ordered In0.75Ga0.25P (Amm2) (+1.5% equibiaxial strain in (001)) was studied in HSE06@PBE, where its calculated band gap equals 1.20 eV. In the lab, In0.75Ga0.25P (P63mc) shows a band gap of 1.6 eV (nanostructure, 10 K, photoluminescence assigned to band-to-band emission). Within vdW-DF-cx, ordered In0.5Ga0.5Se (P4/mmm) (+4.5% equibiaxial strain in (001)) (remark: without LO-TO splitting) is found to have a highest zone-center phonon frequency of 182 cm-1. Within PBE+D3(BJ), ordered W0.5Mo0.5Se1.75Te0.25 (Pm) (+2% equibiaxial strain in (001)) is found to have a longest distance from Mo to its first shell of neighbours of 2.550 Å and a strain normal to the (001) plane of -0.813 %. Within PET-MAD-S 1.6+D3(BJ) (machine-learned potential), Al2InNP2 (P3m1) is found to have a bulk modulus of 94 GPa. C1b NiMnSb was studied in r²SCAN, where its lowest optical phonon at the zone centre (negative if imaginary) equals 181.1 cm⁻¹. Within PBEsol, CoFe3Li4O8 (R-3m) (uniaxially strained by -0.5% along [0001]) is found to have a lattice constant a of 5.772 Å, a lattice constant c of 14.33 Å, a density of 4.606 g/cm³, a mean distance to the nearest neighbour of 1.996 Å, a shortest distance from Co to its first shell of neighbours of 1.934 Å and a longest distance from Co to its first shell of neighbours of 1.934 Å. Within r²SCAN, Pd7Fe3Mn2 (Fmmm) (same cell size and shape as Mn2Fe3Ni7) (remark: doubtful: it relaxed to a cell whose proportions differ from the given one's by over 8%) is found to have a net magnetic moment of 1.57 μB/atom. Sn2Au5Ag (Pm) was studied in PBE, where its volume equals 20.0 Å³/atom. ordered Hf0.25Zr0.75O2 (P-4m2) (uniaxially strained by -0.8% along [001]) was studied in MACE-MPA-0 (machine-learned potential), where its energy relative to the unstrained cell equals 0.627 meV/atom and its uniaxial stress, positive in tension equals -2.183 GPa. Within PET-OMat-S (machine-learned potential), Ag17La2 (R-3m) is found to have a volume of 20.4 Å³/atom. copper monoxide (CuO) (P42/mmc) ((001)-plane biaxial strain: +3%, cell clamped out of plane) was studied in LDA, where its density of states within about 0.2 eV of the Fermi level equals 0.535 states/eV per atom, its mean Fermi velocity equals 3.094 10⁵ m/s, its energy relative to the unstrained cell equals 18.43 meV/atom and its mean in-plane stress, positive in tension equals 8.802 GPa. Hf3Zr2O10 (R-3m) was studied in PBEsol, where its mean electron effective mass equals 0.91 m_e. CSi3 (P3m1) was studied in LDA, where its density of states at the Fermi level equals 0.246 states/eV per atom and its mean Fermi velocity equals 5.405 10⁵ m/s. Within WC, Ru4TaTi (F-43m) (remark: doubtful: it includes the strain energy of another functional's geometry) is found to have a formation energy of -0.08 eV/atom. Within PET-OMat-S (machine-learned potential), SnCd4Se4Te (R3m) is found to have a volume of 25.5 Å³/atom. Within PBE, CoRb3Si4 (Pmmn) is found to have a lattice constant a of 6.956 Å, a lattice constant b of 12.81 Å and a lattice constant c of 5.621 Å. TiBa3O5 (I4/mcm) (+1% equibiaxial strain in (110)) was studied in WC, where its calculated band gap equals 2.68 eV. Within PBEsol, FeRuSi4 (R-3m) is found to have a density of states within about 0.2 eV of the Fermi level of 0.548 states/eV per atom. tetragonal pentamolybdenum trisilicide (I4/mcm) was studied in PBEsol, where its volume equals 14.0 Å³/atom. In experiments on it, the volume is 14.17 Å³/atom (diffraction). Within PBE, MoVTiN3 (P3m1) (3 GPa) is found to have a lattice constant a of 2.941 Å, a lattice constant c of 7.524 Å, a density of 6.978 g/cm³, a mean distance to the nearest neighbour of 2.086 Å, a shortest distance from V to its first shell of neighbours of 2.032 Å and a longest distance from V to its first shell of neighbours of 2.107 Å. Within PBE, matlockite (PbFCl) (P4/nmm) (remark: doubtful) is found to have a hole mass (harmonic mean over directions) of 1.515 m_e. strontium titanium trioxide (SrTiO3) (I4/mcm) (same cell size and shape as SrZrO3) was studied in PBE (remark: doubtful), where its mean electron effective mass equals 0.67 m_e. Measurements on unstrained SrTiO3 (I4/mcm) find an electron mass of 1.5 m_e (single crystal, quantum oscillations). TiIn2CoN4 (P-6m2) was studied in PET-OMat-S (machine-learned potential), where its bulk modulus equals 134 GPa. Within PBE, diamond (carbon) (+1% equibiaxial strain in (110)) is found to have a volume of 5.8 Å³/atom. In experiments on unstrained C (Fd-3m), the volume is 5.67 Å³/atom (313 K, diffraction).